First-principles data

| crystal | space group | system | functional | remark | result | experiment |
|---|---|---|---|---|---|---|
| Hf3Si3N8 | P31c | - | PET-OMAD-S (machine-learned potential) | - | minimum optical phonon frequency ω_min at the Γ point (imaginary modes negative) 61.82 cm^-1 | - |
| In2PAs | P3m1 | - | DFT (r2SCAN) | - | CBM effective mass 0.03 m0 | - |
| Rb2NaAlF6 | Fm-3m | cell parameters taken from K2NaAlF6 | PBE0@PBE | - | theoretical E_gap 10.82 eV | - |
| ordered Ba1.5Sr0.5CoO3 | Cc | - | DFT (r2SCAN) | - | magnetization M 0.00 μ_B/atom | - |
| ordered Ba0.5Sr0.5ZrO3 | P4/mmm | external pressure of 3 GPa | DFT-PBE | - | lattice parameter a 4.175 Å; unit-cell parameter c 8.349 Å; mass per unit volume 5.745 g/cm^3; mean NN distance 2.251 Å; average distance from the Zr site to its 6 nearest neighbors 2.087 Å | - |
| ordered GaP0.25As0.25Sb0.5 | R3m | - | SevenNet-l3i5 (machine-learned potential) | without LO-TO splitting | highest phonon wavenumber at q = 0 (without LO–TO splitting) 333 cm^-1 | - |
| ordered Cd0.5Zn0.5SiO3 | R3 | -1.5% axial strain in the [1-100] direction | DFT-PBEsol | - | unit-cell parameter c 14.54 Å; mass per unit volume 5.643 g/cm^3; mean NN distance 1.833 Å; shortest Zn–X distance (X in the first shell) 1.956 Å; maximum first-shell Zn–neighbour separation r_max 1.967 Å; ⟨ε_⊥⟩ 0.463 % | - |
| Sn6SSe3Te2 | C2/m | (001) biaxial strain, ε = -1.2% | DFT (r2SCAN) | - | atomic volume 28.1 Å3/atom | - |
| BiRuO3 | P4mm | - | DFT-PBEsol | - | lattice parameter a 4.042 Å; unit-cell parameter c 3.844 Å; mass per unit volume 9.467 g/cm^3; mean NN distance 2.057 Å | - |
| ScYN2 | P4/mmm | - | MS2 | doubtful: it includes the strain energy of another functional's geometry | enthalpy of formation -1.86 eV/atom | - |
| ordered Mg0.25Zn0.75O | P3m1 | (0001) in-plane biaxial strain of +1.6%, no out-of-plane cell relaxation | GW (G0W0@PBEsol) | - | theoretical minimum vertical band gap 2.441 eV | Mg0.25Zn0.75O (alloy, wurtzite, P63mc): band gap 3.8 eV (film, 300 K, optical absorption) |
| Co2Ni3Si10 | R-3m | +0.8% biaxial strain in the (0001) plane | DFT-PBEsol | - | DOS within ~0.4 eV of E_F 0.227 states/eV per atom; strain energy 1.683 meV atom⁻¹; half-trace of the in-plane stress tensor (compression negative) 2.622 GPa | - |
| ordered Zn0.5Hg0.5S | P3m1 | - | DFT (r2SCAN) | - | theoretical E_gap 0.75 eV | - |
| rocksalt indium monoselenide | - | - | DFT-PBEsol | without LO-TO splitting | highest phonon wavenumber at q = 0 (without LO–TO splitting) 99 cm^-1 | InSe (gamma (layered), R3m): highest zone-centre phonon 227 cm⁻¹ (Raman) |
| KLaHf2O6 | I-42m | +1.5% uniaxial strain along [001] | DFT-PBEsol | - | strain energy 2.608 meV atom⁻¹; σ_uniaxial (tensile > 0) 4.091 GPa | - |
| YScAl2O6 | P-3m1 | +2.4% biaxial strain in the (10-10) plane | CHGNet 0.3.0 (machine-learned potential) | - | strain energy 9.023 meV atom⁻¹; half-trace of the in-plane stress tensor (compression negative) 5.361 GPa | - |